Computed values

When Ga$_{5}$ScAs (space group Cm, no. 8) is calculated with r²SCAN, the atomic volume is 19.8 A^3/atom.
We ran r2SCAN+U on NiLu$_{2}$O$_{5}$ (space group Immm, no. 71) and found that its theoretical density is 7.51 g/cm^3, its energy above the convex hull of competing phases is 219 meV atom⁻¹ and its D(E$_{F}$) is 0.26 per eV per atom.
We ran HSE06 on Rh$_{2}$MnO$_{5}$H (space group P-6m2, no. 187) and found that its computed band-gap energy is 2.26 eV.
We ran r²SCAN on Mn2W2O9 (space group Pmmn) and found that its formation energy per atom is -2.09 eV atom⁻¹.
When Y4MnN5 (space group Cmcm) is calculated with r²SCAN, the magnetic moment per atom is 0.00 Bohr magnetons per atom.
We ran r²SCAN on CaSc2Si2 (space group I4/mmm) and found that its theoretical density is 2.73 g/cm^3, its energy above the convex hull of competing phases is 200 meV atom⁻¹, its E$_{coh}$ is 4.44 eV atom⁻¹ and its D(E$_{F}$) is 0.63 per eV per atom.
When MoZn$_{2}$SrN$_{4}$ (space group Pnma, no. 62) is calculated with r²SCAN, the magnetic moment per atom is 0.00 Bohr magnetons per atom.
We ran r²SCAN on CuPd2F6 (space group Pbcn) and found that its atomic volume is 12.9 A^3/atom.
We ran r2SCAN+rVV10 on B1 barium selenide and found that its theoretical density is 4.98 g/cm^3, its energy above the convex hull of competing phases is -340 meV atom⁻¹ and its E$_{coh}$ is 4.86 eV atom⁻¹. When it is measured, the density is 5.02 g/cm³ (B1) and the cohesive energy is 800 kJ/mol (heats of formation).
When Ru$_{12}$Er$_{2}$Sr$_{3}$O$_{36}$ (space group P-3m1, no. 164) (bands: r2scan, kelvin: 600) is calculated with r2SCAN+DMFT on the frontier bands at 600 K, paramagnetic (remark: 4f levels left out; 4f moments left out), the paramagnetic gap from DMFT on the frontier bands is 1.8 eV and the paramagnetic-state persistent on-site moment (one Cartesian component) from dynamical mean-field theory on the frontier bands is 2.9 μ_B.
When Mn$_{3}$B (space group P2$_{1}$/m, no. 11) is calculated with r²SCAN, the theoretical density is 6.30 g/cm^3, the energy above the convex hull of competing phases is 187 meV atom⁻¹, the E$_{coh}$ is 4.02 eV atom⁻¹ and the D(E$_{F}$) is 0.44 per eV per atom.
We ran HSE06 on Al$_{2}$Se$_{3}$ (aluminum selenide) (space group Cc, no. 9) and found that its computed band-gap energy is 2.90 eV. Experimentally, it has a band gap of 3.1 eV.